Calculated properties

- Ta$_5$VSn$_2$ (space group P$\bar{4}$m2, tetragonal): DFT (PBEsol) DOS within ~0.4 eV of E$_F$ 1.079 states/eV per atom
- ordered GaP$_{0.875}$As$_{0.125}$ (space group Cm, monoclinic), neutral P vacancy (site 7 of 7), supercell of 32 atoms: DFT (r2SCAN) average nearest-neighbor outward relaxation at the defect site -0.156 angstrom, largest host-atom relaxation distance 0.625 angstrom
- Ta6CN5 (space group Amm2): vdW-DF-C09 DOS within ~0.4 eV of E$_F$ 0.126 states/eV per atom
- ordered InAs$_{0.5}$Sb$_{0.5}$ (space group Cm, monoclinic), substitutional Hf on the In site (site 6 of 8), site fraction 1/24: DFT (r2SCAN) unit cell dimension a 7.763 angstrom, lattice constant b 4.482 angstrom, lattice constant c 29.43 angstrom, average of the 4 shortest interatomic distances from the doping site 2.775 angstrom, relative change in volume per atom 0.199 %
- (100)-oriented YPd$_2$Ga surface (space group Pnma, orthorhombic), film 7.3 angstroms in thickness: r2SCAN+D3(BJ)-ATM specific surface energy 1.8 J/m^2
- lithium borocarbide (space group P6$_3$/mmc, hexagonal): DFT (r2SCAN) unit cell dimension a 2.740 angstrom [experiment: a = 2.75, c = 7.05 Å (hexagonal layered, powder, laboratory X-ray diffraction)]
- LaYGeSe (space group R3m), (11-20) surface, 4.2 Å film: DFT (PBEsol) specific surface energy 1.1 J/m^2
- (10$\bar{1}$0)-oriented IrPd$_2$Te$_6$ surface (space group P$\bar{3}$1m, trigonal), film 6.2 angstroms in thickness: hybrid DFT (HSE06) E$_{vac}$ − E$_F$ 5.1 eV
- (001)-oriented wolframite-type magnesium molybdate surface (space group P2/c, monoclinic), film 4.9 angstroms in thickness: TM electron affinity (EA) 3.7 eV
- BiF3 (space group Cmcm): PET-MAD-S 1.6 (machine-learned potential) volume per atom 14 Å^3/atom [experiment: BiF3 (Fm-3m): volume = 12.09 Å³/atom (295 K, diffraction)]
- FePt$_6$Cu (space group Fm$\bar{3}$m, cubic), neutral Fe vacancy, supercell of 32 atoms: DFT (PBEsol) (remark: not the ground state) DOS within ~0.4 eV of E$_F$ 0.919 states/eV per atom, spin polarization P close to the Fermi level -8.69 %, largest on-site spin moment 3.189 μB
- TiRu$_3$P$_2$ (space group Pmc2$_1$, orthorhombic): DFT (PBEsol) DOS within ~0.4 eV of E$_F$ 0.480 states/eV per atom, Voigt–Reuss–Hill shear modulus 97.06 GPa, E$_{Hill}$ 258.5 GPa, Hill-averaged Poisson ratio 0.332, aggregate compressional wave velocity V$_P$ 6.660 km s⁻¹, polycrystalline transverse sound velocity 3.342 km s⁻¹
- PdNb$_2$S$_6$ (space group C2/m, monoclinic): DFT (r2SCAN) DOS within ~0.4 eV of E$_F$ 0.135 states/eV per atom
- HfTi$_5$N$_6$ (space group P4/mmm, tetragonal), substitutional S on the N site (site 3 of 4), site fraction 1/24: MS-PBEl (remark: doubtful: it includes the strain energy of another functional's geometry) substitution energy E$_{sub}$ 2.5 eV
- ordered BaPbHf$_{0.5}$Zr$_{1.5}$O$_6$ (space group P$\bar{4}$m2, tetragonal): MS1 (remark: doubtful: it includes the strain energy of another functional's geometry) alloy formation enthalpy from the Fm$\bar{3}$m parent compounds BaPbHf$_2$O$_6$ and BaPbZr$_2$O$_6$ 0.051 meV/atom
- HfNbN$_2$ (space group Pbcm, orthorhombic), neutral Hf-on-Nb antisite, supercell of 32 atoms: HISS DOS within ~0.4 eV of E$_F$ 0.216 states/eV per atom
- MgGeNb$_2$O$_8$ (space group Cm, monoclinic), neutral O vacancy (site 6 of 8), supercell of 36 atoms: DFT (r2SCAN) computed widest gap in the density of states around E$_F$ 2.262 eV, computed HOMO-LUMO energy gap ΔE$_{HL}$ 2.262 eV
- Au$_2$InSn, (100)-oriented film, approximately 8 Å in thickness, {11-20}-oriented in the parent hexagonal frame, bismuth in place of the outermost indium: DFT (PBEsol) mean nearest-neighbor separation 2.809 angstrom, vertical height h between the lowest and highest atoms 6.971 angstrom, nearest-neighbor distance between a substituted site and the rest of the film 2.915 angstrom
- θ-tantalum nitride (space group P$\bar{6}$m2, hexagonal), substitutional B on the N site, site fraction 1/18: hybrid DFT (HSE06) (remark: doubtful: it includes the strain energy of another functional's geometry) substitution energy E$_{sub}$ 3.4 eV
- ordered Na$_{0.5}$Li$_{0.5}$TaS$_2$ (space group P$\bar{3}$m1, trigonal), neutral Li-on-Na antisite, 72-atom simulation cell, with respect to the elemental phases: MACE-MPA-0 (machine-learned potential) formation energy E$_f$ -0.1 eV
- (100)-oriented CaRhSb$_2$ surface (space group P4/nmm, tetragonal), film 10.8 angstroms in thickness: vdW-DF3-opt1 (remark: doubtful: it includes the strain energy of another functional's geometry) specific surface energy 0.9 J/m^2
- SrMg$_5$ (space group P4/mmm, tetragonal): DFT-LDA DOS within ~0.4 eV of E$_F$ 0.515 states/eV per atom
- (110)-oriented W$_2$PtPd$_3$ surface (space group Pmm2, orthorhombic), film 9.0 angstroms in thickness: hybrid DFT (HSE06) DOS within ~0.2 eV of E$_F$ 0.412 states/eV per atom
- β-TaNO (space group P2$_1$/c, monoclinic), substitutional Pt on the Ta site, site fraction 1/8: DFT (r2SCAN) unit cell dimension a 5.016 angstrom, lattice constant b 5.020 angstrom, lattice constant c 5.196 angstrom, average of the 7 shortest interatomic distances from the doping site 2.138 angstrom, relative change in volume per atom 0.852 %